Simulation summary

* W3MoGeSi7 in Pmm2: optB88-vdW mean atomic volume 14 Å³/atom
* trigonal Ti2YLaO6 in P-3m1, no. 164: PBE E_form -3.1 eV/atom
* CoFe in Imma: PBE magnetic moment per atom 2.2 μB per atom [experimental value: CoFe (Pm-3m): saturation moment per atom 2.5 μB (0 K)]
* tetragonal Cu4LiPSb2 in P4/mmm, no. 123: PET-MAD-S 1.6 (machine-learned potential) (remark: without LO-TO splitting) highest optical phonon frequency at Γ 435 cm^-1
* Ge11C in P3m1, +0.8% biaxial strain in the (0001) plane: PET-OMat-S (machine-learned potential) mean atomic volume 22 Å³/atom
* hexagonal LuS in P6_3/mmc, no. 194: PBE+D3(BJ) mean atomic volume 19 Å³/atom [experimental value: LuS (Fm-3m): volume 19.21 Å³/atom (diffraction)]
* rhombohedral NbSe2 in R-3m, no. 166: PBE+D3(BJ) basal-plane resistivity scaling figure of merit (ρ0λ) 10.66 10⁻¹⁶ Ω m², out-of-plane (c-axis) ρλ product 37.57 10⁻¹⁶ Ω m²
* orthorhombic Cu3Ni in Cmme, no. 67: vdW-DF E_form 0.0 eV/atom